Calculated properties

Q: What does PBE0@PBE give for a sheet of InGaS2 (remark: doubtful)?
A: The electron affinity (EA) is 3.78 eV.

Task: estimate the r2SCAN0 result for Na2ZnGeO4 [Pmm2].
Answer: calculated minimum direct band gap 2.445 eV

Task: estimate the DFT (r2SCAN) result for Ba3CoRuO6 [C2/c, monoclinic].
Answer: maximum site-projected spin moment 2.650 μ_B

Task: estimate the DFT-PBE result for Hf3Zr2N5 [R-3m] (-2% biaxial strain in the (0001) plane).
Answer: a-axis lattice constant 3.165 Å, cell length c 40.24 Å, theoretical density 11.24 g cm⁻³, average nearest-neighbour interatomic distance 2.254 Å, minimum distance from N to its nearest neighbors 2.237 Å and longest center-to-vertex distance in the N coordination polyhedron 2.303 Å

Task: estimate the PBE0 result for CaZnF4 [Cmmm, orthorhombic].
Answer: calculated band gap 8.15 eV

Q: What does MACE-MPA-0 (machine-learned potential) give for Ag2CuSn [Pm]?
A: The formation energy is 0.04 eV/atom.

Q: What does r2SCAN+rVV10 give for Ge2PtS4Se2 [P-3m1, trigonal] (remark: doubtful: it includes the strain energy of another functional's geometry)?
A: The formation energy is -0.32 eV/atom.

Task: estimate the MACE-MPA-0 (machine-learned potential) result for Y3Ga2N5 [R-3m].
Answer: formation energy -0.93 eV/atom

Task: estimate the CHGNet 0.3.0 (machine-learned potential) result for NaCsGeCl6 [F-43m, cubic] (biaxially strained by +1.6% in the (110) plane).
Answer: E_strain -0.216 meV atom⁻¹ and ⟨σ∥⟩ (tension positive) 0.292 GPa

Q: What does PBE0@PBE give for Cd3ZnSSe3 [Pm, monoclinic]?
A: The calculated band gap is 2.24 eV.

Q: What does GLLB-SC give for cubic BaSnO3 [Pm-3m, cubic] (remark: doubtful)?
A: The directionally averaged hole effective mass (harmonic mean) is 1.238 m_e.

Q: What does PET-OMat-S (machine-learned potential) give for BaLa3P3S [P-6m2, hexagonal]?
A: The lowest ω_opt(Γ) (< 0 if imaginary) is 34.76 cm-1.

Q: What does DFT-PBEsol give for HfZrTi2N4 [Pmmm, orthorhombic] (biaxially strained by -2.4% in the (100) plane)?
A: The longest center-to-vertex distance in the Hf coordination polyhedron is 2.168 Å and the strain perpendicular to the (100) plane is 1.558 %.

Task: estimate the DFT (LDA) result for LiBiNF [R3m, rhombohedral].
Answer: calculated band gap 1.38 eV

Task: estimate the DFT-PBEsol result for Sn3N4 [I-43d, cubic] (remark: without LO-TO splitting).
Answer: top zone-centre optical mode 700 cm-1

Q: What does DFT (LDA) give for WZrTi2Si8 [Amm2, orthorhombic] (remark: doubtful: it includes the strain energy of another functional's geometry)?
A: The formation energy is -0.52 eV/atom.

Task: estimate the DFT-PBEsol result for a sheet of ZnSiS3 (remark: doubtful).
Answer: WF 5.23 eV

Q: What does DFT-PBEsol give for CaGa5 [P-6m2, hexagonal]?
A: The volume per atom is 20.4 A^3/atom.

Task: estimate the PBE+D3(BJ) result for VBr2 [P-3m1, trigonal] (with the lattice vectors of VI2).
Answer: elastic tensor component C11 45.04 GPa, elastic tensor component C12 3.14 GPa, elastic tensor component C13 -2.96 GPa, elastic tensor component C33 -0.94 GPa, elastic tensor component C44 2.79 GPa and maximum site-projected spin moment 2.668 μ_B

Q: What does GFN1-xTB (tight binding) give for Ti2VC3 [Immm, orthorhombic] (biaxially strained by -1% in the (100) plane)?
A: The volume per atom is 9.1 A^3/atom.

Task: estimate the PET-OMat-S (machine-learned potential) result for CrTi4NbN6 [P-3m1, trigonal] (+1% strain applied along the [0001] axis).
Answer: volume per atom 9.7 A^3/atom

Q: What does AM05 give for PbZnTe2 [R-3m, rhombohedral]?
A: The formation energy is -0.22 eV/atom.

Q: What does DFT (LDA) give for Ge5SiN8 [I-4, tetragonal] (biaxially strained by +2% in the (001) plane)?
A: The calculated band gap is 2.09 eV.

Task: estimate the PET-OMat-S (machine-learned potential) result for AuGaTe2 [R-3m, rhombohedral].
Answer: elastic tensor component C44 32.24 GPa, Poisson's ratio (Hill) 0.306, aggregate compressional wave velocity VP 3.205 km/s, shear sound speed (polycrystalline) 1.696 km/s and Debye temperature from elastic wave velocities 192.7 K

Task: estimate the DFT-PBEsol result for Ag2InAl3 [Fmm2, orthorhombic].
Answer: theoretical density 6.214 g cm⁻³, average nearest-neighbour interatomic distance 2.720 Å, a-axis lattice constant 5.366 Å, lattice constant b 9.179 Å, cell length c 8.931 Å and average distance from the Ag site to its 10 nearest neighbors 2.762 Å

Task: estimate the PET-OMat-S (machine-learned potential) result for ZrWGe2 [P-6m2, hexagonal].
Answer: lowest ω_opt(Γ) (< 0 if imaginary) 122.1 cm-1

Experimentally, unstrained MoN (P63mc) has a volume of 10.01 Å³/atom (diffraction).
Task: estimate the MACE-MPA-0 (machine-learned potential) result for MoN [P63/mmc, hexagonal] (-0.8% strain applied along the [0001] axis).
Answer: volume per atom 9.9 A^3/atom

Task: estimate the GW (G₀W₀@PBE) result for CsSrCl3 [Cm, monoclinic] (+1.5% strain applied along the [100] axis).
Answer: calculated minimum direct band gap 7.750 eV

Task: estimate the DFT-PBEsol result for Ruddlesden-Popper Ba2SnO4 [I4/mmm, tetragonal] (biaxially strained by -1.5% in the (001) plane).
Answer: lowest ω_opt(Γ) (< 0 if imaginary) 94.34 cm-1

Task: estimate the DFT-PBE result for MgZnO2 [P-4m2, tetragonal] (biaxially strained by +1.2% in the (100) plane).
Answer: cell length c 4.605 Å, theoretical density 4.058 g cm⁻³, average nearest-neighbour interatomic distance 1.999 Å, minimum distance from Zn to its nearest neighbors 2.018 Å, longest center-to-vertex distance in the Zn coordination polyhedron 2.023 Å and strain perpendicular to the (100) plane -0.935 %

Q: What does DFT-PBEsol give for HfZr3O8 [P-4m2, tetragonal] (remark: doubtful: it includes the strain energy of another functional's geometry)?
A: The formation energy is -3.63 eV/atom.

Task: estimate the DFT-PBEsol result for SnGeSiN4 [Cm] (-0.5% biaxial strain in the (001) plane).
Answer: longest center-to-vertex distance in the N coordination polyhedron 2.134 Å and strain perpendicular to the (001) plane 0.193 %